DFT results

According to HSE, In12P10S3 [Cmc21] has a computed least direct gap of 1.65 eV. According to r²SCAN+rVV10, SrSnO2 [Pbca] has a computed least direct gap of 2.12 eV. At the r²SCAN level, copper zinc oxide (Cu3Zn2O5) [C2] shows a computed least direct gap of 0.24 eV. At the HSE level, iron titanium oxide (Fe2TiO5) [Cmcm] shows a computed least direct gap of 3.53 eV. In experiments on Fe2TiO5 (alloy, Cmcm), the smallest direct gap is 2.16 eV (diffuse reflectance). According to r²SCAN+U, silver manganese iron oxide (AgMnFeO4) [P2/c] has a computed least direct gap of 1.57 eV. At the r²SCAN level, Zr2GeO6 [P42/nmc] shows a computed least direct gap of 4.28 eV. According to HSE, Na5Y3Bi2O10 [C2/m] has a computed least direct gap of 3.68 eV and a computed band gap with spin-orbit coupling of 3.07 eV. At the r²SCAN level, Cu2Ge2O5 [P2/m] shows a computed least direct gap of 0.84 eV. At the HSE level, Gd3In5O12 [P-3m1] shows a computed least direct gap of 2.53 eV. According to HSE, BrF3 [Cmc21] has a computed least direct gap of 4.37 eV. According to HSE, potassium ruthenium niobium oxide (K2RuNbO6) [Fm-3m] has a computed least direct gap of 1.12 eV, a density of 5.07 g/cm³ and an energy above competing phases of 36 meV/atom. According to r²SCAN+rVV10, Mg3O5Se [Pnma] has a computed least direct gap of 4.45 eV.